Simulation summary

According to PBEsol+D3(BJ), the (100) face of KNa<sub>2</sub>P (Pmmn) (19.6 Å film) has a theoretical band gap of 0.16 eV.
According to r²SCAN, Ge incorporated on the Sn sublattice in niggliite (PtSn) (25% Ge) has a near-Fermi-level density of states (DOS, window half-width ≈ 0.4 eV) of 0.369 states/eV per atom.
In experiments on HfO2 (P21/c), the volume is 11.53 Å³/atom (diffraction). At the SevenNet-l3i5 (machine-learned potential) level, monoclinic hafnium(IV) oxide (P2<sub>1</sub>/c) shows a V/N of 11.7 A^3/atom.
According to r²SCAN, TaNi6Ga (P4/mmm) has a unit-cell parameter a of 3.599 Å and a unit-cell parameter c of 7.108 Å.